DFT results

monoclinic AuInTe$_4$ (space group No. 12), +3% biaxial strain in the (001) plane, other dimensions held / optB86b-vdW / density of states within about 0.2 eV of the Fermi energy 0.540 states/eV per atom
tetragonal CaRhN (space group No. 131) / HSE / theoretical bandgap 0.00 eV
Zr3SSe3Te2 (space group P3m1) / HSE06+D3(BJ) / density of states within about 0.2 eV of the Fermi energy 0.149 states/eV per atom
antiperovskite Mn3SnN (space group Pm-3m) / WC / density of states within about 0.4 eV of the Fermi energy 1.029 states/eV per atom / degree of spin polarisation around E$_F$ -45.50 % / largest atomic spin magnetic moment 3.153 μB; vs expt.: ordered moment 2.5 μB (powder, for Mn, 250 K, neutron diffraction)
rhombohedral Mo$_2$Si$_3$C$_5$ (space group No. 160) / r2SCAN+SOC / mean atomic volume 11.3 Å³/atom
tetragonal CaVO$_2$H (space group No. 123) / GGA-PBEsol (remark: not the ground state; doubtful) / elastic stiffness constant C$_{33}$ 247.5 GPa / elastic stiffness constant C$_{44}$ 60.39 GPa / ν (Hill average) 0.259 / v$_L$ (polycrystal) 8.307 km s⁻¹ / polycrystalline transverse sound velocity 4.737 km s⁻¹ / Debye temperature Θ$_D$ from the average sound velocity 727.8 K
tetragonal CaPdGa$_6$ (space group No. 123), on the lattice of CaPdAl6 / r²SCAN / average distance from each atom to its closest neighbor 2.653 angstrom / mean radius of the first coordination shell around the gallium site 2.775 angstrom
rhombohedral BaSr$_2$I$_6$ (space group No. 166) / rVV10 / B$_0$ 14 GPa
monoclinic ZnGa$_2$Se$_2$S$_2$ (space group No. 5) / r²SCAN / m$_e$* 0.19 m₀
tetragonal Pt$_2$Cu$_5$Ni (space group No. 139), -1% biaxial strain in the (100) plane / r²SCAN / strain-induced change in total energy 2.382 meV atom⁻¹ / average in-plane normal stress (+ tensile, − compressive) -3.100 GPa
tetragonal Li$_3$BiS$_4$ (space group No. 121) / r²SCAN / mean atomic volume 22.4 Å³/atom
tetragonal RbLiWO$_4$ (space group No. 82), -3.6% uniaxial strain along [001] / HSE / theoretical bandgap 6.49 eV
TaPtGa (space group F-43m) / GGA-PBEsol (remark: doubtful) / hole effective mass m$_h$* harmonically averaged over directions 0.252 m₀
trigonal SrMg$_2$F$_6$ (space group No. 162) / evGW0@r2SCAN / theoretical bandgap 11.94 eV
tetragonal BaSr$_2$Cu (space group No. 99) / OFR2 (remark: doubtful: it includes the strain energy of another functional's geometry) / E$_f$ 0.05 eV/atom
monoclinic Zn$_2$Hg$_2$SeS$_2$Te (space group No. 6) / r²SCAN / mean bond length at the Zn site for 4-fold coordination 2.485 angstrom